Computed values

Ge<sub>5</sub>C<sub>3</sub> [P-43m, no. 215], +1% [001] uniaxial strain; PET-OMat-S (machine-learned potential) (remark: without LO-TO splitting); highest optical phonon frequency at Γ 594 cm-1
Ag<sub>2</sub>Li<sub>2</sub>Cl<sub>3</sub>Br [Pmm2, no. 25]; MACE-MPA-0 (machine-learned potential) (remark: without LO-TO splitting); highest optical phonon frequency at Γ 252 cm-1
cubic perovskite CsCaCl<sub>3</sub>, +3% biaxial (110) strain at constant perpendicular cell length; DFT-LDA (remark: without LO-TO splitting); highest optical phonon frequency at Γ 273 cm-1
willemite-II Si<sub>3</sub>N<sub>4</sub> [I-43d, no. 220]; PET-OMAD-S (machine-learned potential) (remark: without LO-TO splitting); highest optical phonon frequency at Γ 911 cm-1; vs experimental value: Si3N4 (P63/m): highest zone-centre phonon 1047 cm⁻¹ (Raman)
Na<sub>2</sub>Li<sub>2</sub>SeTe [P4mm, no. 99]; PET-OMat-S (machine-learned potential) (remark: without LO-TO splitting); highest optical phonon frequency at Γ 366 cm-1
B1 HfN, P = 2 GPa; DFT (PBE) (remark: without LO-TO splitting); highest optical phonon frequency at Γ 481 cm-1
LaYAl<sub>2</sub>Se<sub>6</sub> [R32, no. 155]; DFT (PBEsol) (remark: without LO-TO splitting); highest optical phonon frequency at Γ 314 cm-1
NiCuAl<sub>2</sub> [P4/mmm, no. 123], -4.5% biaxial (110) strain at constant perpendicular cell length; MACE-MPA-0 (machine-learned potential) (remark: without LO-TO splitting); highest optical phonon frequency at Γ 420 cm-1